Formula  Symmetry  Case  Method  V/N [Å³/atom]  expt.
Y<sub>2</sub>SSe<sub>2</sub>  C2/m, monoclinic  -  AM05  27.0  -
KNiIn<sub>4</sub>  Pmma, orthorhombic  -  DFT (PBE)  25.6  -
Ca<sub>2</sub>ZnSn  Fm-3m, cubic  -  DFT (r2SCAN)  26.7  -
CdZn4Se4Te  R3m  -1% biaxial strain in the (0001) plane  Stillinger-Weber (force field)  24.5  -
Sr<sub>2</sub>WTiO<sub>6</sub>  C2/m, monoclinic  -  DFT (r2SCAN)  12.3  -
UNi2B2C  I4/mmm  +0.75% uniaxial strain along [110]  CHGNet 0.3.0 (machine-learned potential)  10.7  -
Zr<sub>4</sub>FePdP<sub>2</sub>  Pm, monoclinic  -  DFT (PBEsol)  17.0  -
TaMo<sub>2</sub>  Fd-3m, cubic  -  MACE-MPA-0 (machine-learned potential)  16.7  -
CuIn<sub>6</sub>Sb<sub>2</sub>  P-62m, hexagonal  -  PET-OMat-S (machine-learned potential)  26.4  -
Pd<sub>6</sub>Pt  C2/m, monoclinic  -  MACE-MPA-0 (machine-learned potential)  15.5  -
TiNb<sub>3</sub>Pd<sub>12</sub>  P-3m1, trigonal  -  SevenNet-0 (machine-learned potential)  15.6  -
ZrTiSnS<sub>6</sub>  R3, rhombohedral  +1% biaxial strain parallel to (0001)  rev-vdW-DF2  21.9  -
CSi<sub>5</sub>  R32, rhombohedral  -  DFT (r2SCAN)  16.3  -
InGeTe<sub>3</sub>  R-3, rhombohedral  -4.5% biaxial strain parallel to (0001)  r2SCAN+D3(BJ)  29.8  -
CH<sub>3</sub>Cl  Cmc2<sub>1</sub>, orthorhombic  at p = 6 GPa  r2SCAN+rVV10  8.7  -
ilmenite-type ZnSnO3  R-3  -1% uniaxial strain along [0001]  DFT (PBEsol)  11.4  -
BaTi2O5  Pnma  -  DFT (PBEsol)  13.5  BaTi2O5 (C2): volume 12.70 Å³/atom (293 K, diffraction)
Al<sub>6</sub>NP<sub>4</sub>As  P3m1, trigonal  at p = 6 GPa  GFN1-xTB (tight binding)  18.6  -
InAsO4  P21/c  -  DFT (r2SCAN)  10.8  -
Ba<sub>6</sub>NiAu  P-31c, trigonal  -  hybrid DFT (HSE06)  52.0  -
CaCoGe  C2/m, monoclinic  at p = 6 GPa  DFT (PBEsol)  17.5  -
C<sub>2</sub>H<sub>4</sub>N<sub>2</sub>S<sub>2</sub>  P2<sub>1</sub>/c, monoclinic  at p = 4 GPa  HSE06+D3(BJ)  10.1  -
PbSnSeTe  Pmm2, orthorhombic  -  DFT (PBEsol)  29.8  -
B1 calcia  -  -  rev-vdW-DF2  13.8  volume 13.97 Å³/atom (293 K, diffraction)
Sr<sub>4</sub>Co<sub>5</sub>Pd<sub>3</sub>Sn<sub>2</sub>Ge<sub>6</sub>  Fmm2, orthorhombic  -  DFT (PBEsol)  18.3  -
TaW<sub>2</sub>Mo<sub>8</sub>  C2/m, monoclinic  -  DFT (r2SCAN)  15.9  -
Ge<sub>2</sub>BiSc<sub>3</sub>Te<sub>8</sub>  Pm, monoclinic  -  r2SCAN+rVV10  30.4  -
MgLiCuSiSTe3  P1  -  hybrid DFT (HSE06)  26.2  -
Ti<sub>2</sub>Pd<sub>2</sub>Co<sub>2</sub>ZnAl  P-4m2, tetragonal  -  r2SCAN+rVV10  13.3  -
In2Sn7  P-31m  -0.5% biaxial strain in the (0001) plane  DFT (PBEsol)  26.2  -
Co<sub>2</sub>AuSn<sub>4</sub>  R-3m, rhombohedral  at p = 2.5 GPa  PET-OMat-S (machine-learned potential)  19.4  -
HP-bismuth trioxide  -  -  DFT (r2SCAN)  16.0  Bi2O3 (P-421c): volume 16.91 Å³/atom (diffraction)